crystal	symmetry	case	method	result	experiment
Al₄CuNiMo₂	#38	-	r2SCAN+rVV10	density of states N(E) averaged over approximately EF ± 0.2 eV 0.558 states/eV per atom	-
WNbGe₂Si₂	#12	2.5 GPa	SCAN	density of states N(E) averaged over approximately EF ± 0.2 eV 0.249 states/eV per atom	-
SnIrTe₄	#10	-	rev-vdW-DF2	density of states N(E) averaged over approximately EF ± 0.2 eV 0.418 states/eV per atom; Voigt–Reuss–Hill shear modulus 24.83 GPa; polycrystalline Young's modulus (Hill) 63.56 GPa; polycrystalline Poisson's ratio ν (Hill average) 0.280; polycrystalline longitudinal sound velocity 3.205 km/s; transverse elastic wave velocity in the polycrystal 1.772 km/s	-
Al₅Ni₃IrRu	#99	+1% biaxial strain parallel to (001)	rMS-RPBEl	density of states N(E) averaged over approximately EF ± 0.2 eV 0.403 states/eV per atom	-
Be₂Ge	#225	-	rSCAN	density of states N(E) averaged over approximately EF ± 0.2 eV 0.070 states/eV per atom	-
WIr7	Fm-3m	-	OFR2	density of states N(E) averaged over approximately EF ± 0.2 eV 0.650 states/eV per atom	-
Pt₅ScAs	#123	-	LDA	density of states N(E) averaged over approximately EF ± 0.2 eV 0.198 states/eV per atom	-
Ti₄TaHf₃	#123	-	PBEsol	density of states N(E) averaged over approximately EF ± 0.2 eV 1.536 states/eV per atom	-
PtVSe₄	#12	-	r2SCAN+rVV10	density of states N(E) averaged over approximately EF ± 0.2 eV 0.420 states/eV per atom; DOS spin polarization near EF 59.33 %; maximum site-projected spin moment 1.535 μ_B	-
RhFeTi₄	#123	-	OFR2	density of states N(E) averaged over approximately EF ± 0.2 eV 0.803 states/eV per atom	-
L10 PtCo	#123	-2.25% biaxial strain parallel to (001)	OFR2	density of states N(E) averaged over approximately EF ± 0.2 eV 0.838 states/eV per atom; average vF 4.464 10⁵ m/s; DOS spin polarization near EF -56.65 %; maximum site-projected spin moment 1.886 μ_B; mean in-plane stress σ∥ (positive = tensile) -11.17 GPa	PtCo (P4/mmm): ordered moment = 1.7 μB (for Co, on a powder)
NiAs-type AlP	-	-0.75% biaxial strain parallel to (112̄0)	r2SCAN	density of states N(E) averaged over approximately EF ± 0.2 eV 0.117 states/eV per atom; elastic strain energy 1.319 meV/atom; mean in-plane stress σ∥ (positive = tensile) -1.783 GPa	-